First-principles data

Q: What does hybrid DFT (HSE06) give for ScAg3As2O8 [C2/m] (at 6 GPa)?
A: The volume is 12.8 Å³ per atom.

Task: estimate the DFT-PBEsol result for Ni<sub>3</sub>Ga<sub>2</sub>In [P4/mmm, #123].
Answer: volume 12.9 Å³ per atom

Task: estimate the DFT (LDA) result for Li2PtIn [F-43m].
Answer: volume 15.2 Å³ per atom

In the lab, unstrained ReB2 (P63/mmc) shows a volume of 9.08 Å³/atom (diffraction).
Task: estimate the DFT-PBEsol result for ReB<sub>2</sub> [R-3m, #166] (-1.6% biaxial strain in the (10-10) plane).
Answer: volume 8.6 Å³ per atom

As measured, V3Si (Pm-3n) has a volume of 13.15 Å³/atom (diffraction).
Q: What does DFT (LDA) give for V<sub>3</sub>Si [P4/mmm, #123]?
A: The volume is 12.4 Å³ per atom.

Task: estimate the rev-vdW-DF2 result for BSe [R-3m, #166] (+1% biaxial strain in the (0001) plane).
Answer: volume 16.6 Å³ per atom

Task: estimate the DFT-PBEsol result for Nb<sub>3</sub>Ru<sub>4</sub>Cu [I4/mmm, #139].
Answer: volume 14.7 Å³ per atom

Task: estimate the DFT (r2SCAN) result for MgCdZn<sub>3</sub>Te<sub>5</sub> [R3m, #160].
Answer: volume 30.9 Å³ per atom

Task: estimate the DFT-PBEsol result for LaCuGa<sub>2</sub>Al [I-4m2, #119].
Answer: volume 18.7 Å³ per atom

Q: What does DFT (r2SCAN) give for MnCuAl<sub>2</sub> [P4/mmm, #123]?
A: The volume is 13.3 Å³ per atom.

Task: estimate the r2SCAN+SOC result for AlB<sub>3</sub>P<sub>2</sub>Sb<sub>2</sub> [Cmm2, #35] (at 12 GPa).
Answer: volume 15.5 Å³ per atom

Q: What does SCAN+rVV10 give for ZrCu<sub>2</sub>Ga [Fm-3m, #225] (-2.25% uniaxial strain along [111])?
A: The volume is 14.4 Å³ per atom.

Q: What does r2SCAN-L give for MgAuAs [P63mc]?
A: The volume is 19.9 Å³ per atom.

Q: What does DFT (r2SCAN) give for PdBr<sub>4</sub> [I4<sub>1</sub>md, #109]?
A: The volume is 27.2 Å³ per atom.

Task: estimate the SevenNet-l3i5 (machine-learned potential) result for MoPt<sub>2</sub>Cu [P4/mmm, #123].
Answer: volume 14.9 Å³ per atom

Task: estimate the DFT-PBEsol result for LiCuInAlTe<sub>2</sub>S<sub>2</sub> [P1, #1].
Answer: volume 24.2 Å³ per atom

Q: What does hybrid DFT (HSE06) give for GaAl<sub>3</sub>P<sub>2</sub>As<sub>2</sub> [Pmm2, #25]?
A: The volume is 21.6 Å³ per atom.

Task: estimate the MACE-MPA-0 (machine-learned potential) result for MnIrRhSn [Pmmm, #47] (remark: not the ground state).
Answer: volume 15.6 Å³ per atom

Q: What does rMS-RPBEl give for MgZnTe<sub>2</sub> [Pmc2<sub>1</sub>, #26] (remark: doubtful: the cell isn't fully relaxed)?
A: The volume is 31.9 Å³ per atom.

Q: What does DFT-PBEsol give for Ge<sub>7</sub>Sn [Cm, #8]?
A: The volume is 24.2 Å³ per atom.

Task: estimate the HISS result for MgCd<sub>5</sub>S<sub>2</sub>Te<sub>4</sub> [P3m1, #156] (at 6 GPa).
Answer: volume 28.0 Å³ per atom

Experimentally, LaN (Fm-3m) has a volume of 18.30 Å³/atom (diffraction).
Q: What does r2SCAN-L give for LaN [F-43m]?
A: The volume is 22.0 Å³ per atom.

Q: What does SevenNet-l3i5 (machine-learned potential) give for CaNi3Al2 [P6/mmm] (at 2 GPa)?
A: The volume is 14.9 Å³ per atom.

Q: What does BLYP give for CaMg<sub>2</sub>N<sub>2</sub> [P-3m1, #164] (-0.75% uniaxial strain along [0001])?
A: The volume is 13.5 Å³ per atom.